First-principles data

formula & space group & theory & result & experiment \\
\hline
C15 ZrMo2 & Fd-3m & revPBE+D3 & unit cell dimension a 7.498 Å & a = 7.598 Å (Laves) \\
Cr3Ir & Pm-3n & HSE06+D3 & unit cell dimension a 4.773 Å & a = 4.668 Å (A15) \\
CsCl-type AuY & - & PBEsol & unit cell dimension a 3.550 Å & a = 3.559 Å (CsCl type, 298 K) \\
columbite-type magnesium metaniobate & - & r2SCAN & unit cell dimension a 14.218 Å; unit cell dimension b 5.716 Å; unit-cell parameter c 5.028 Å & a = 14.188, b = 5.7, c = 5.033 Å (diffraction, on the paper's own axes) \\
rhombohedral CsGeCl3 & R3m & BEEF-vdW & unit cell dimension a 7.850 Å; unit-cell parameter c 9.970 Å & - \\
tetragonal barium metatitanate & P4mm, No. 99 & optB86b-vdW & unit cell dimension a 3.977 Å; unit-cell parameter c 4.073 Å & a = 3.98, c = 4.03 Å (tetragonal) \\
DyGG garnet & - & PBE+D3 & unit cell dimension a 12.331 Å & a = 12.307 Å (garnet, 298 K) \\
tetragonal strontium iron arsenide (SrFe$_{2}$As$_{2}$) & I4/mmm, No. 139 & vdW-DF3-opt2 & unit cell dimension a 3.896 Å; unit-cell parameter c 12.017 Å & a = 3.92, c = 12.36 Å (tetragonal, 298 K) \\
hexagonal chromium gallium carbide (Cr$_{2}$GaC) & P6$_{3}$/mmc, No. 194 & r²SCANh & unit cell dimension a 2.971 Å; unit-cell parameter c 12.630 Å & a = 2.88, c = 12.61 Å \\
full-Heusler Ni$_{2}$SnZr & - & RPBE & unit cell dimension a 6.365 Å & a = 6.266 Å (diffraction) \\
orthorhombic calcium tantalum oxynitride (CaTaO$_{2}$N) & Pmc2$_{1}$, No. 26 & MS2 & unit cell dimension a 7.777 Å; unit cell dimension b 5.553 Å; unit-cell parameter c 5.660 Å & - \\
monoclinic sodium octaborate (Na$_{2}$B$_{8}$O$_{13}$) & P2$_{1}$/c, No. 14 & BLYP & unit cell dimension a 8.780 Å; unit cell dimension b 18.243 Å; unit-cell parameter c 6.707 Å; beta 93.55 deg & - \\
yellow-phase caesium tin iodide & Pnma, No. 62 & HSEsol & unit cell dimension a 10.429 Å; unit cell dimension b 4.693 Å; unit-cell parameter c 17.588 Å & a = 10.35, b = 4.763, c = 17.684 Å (300 K, diffraction, on the paper's own axes) \\
lanthanum zirconium oxide pyrochlore & - & LDA & unit cell dimension a 10.654 Å & a = 10.793 Å (298 K) \\
AuI & P42/ncm & PBEsol & unit cell dimension a 4.214 Å; unit-cell parameter c 14.156 Å & a = 4.36 Å (AuI type, tetragonal) \\
trigonal caesium hexafluorohafnate (Cs$_{2}$HfF$_{6}$) & P-3m1, No. 164 & B3LYP & unit cell dimension a 6.524 Å; unit-cell parameter c 5.168 Å & a = 6.39, c = 5 Å (hexagonal, powder, X-ray diffraction card) \\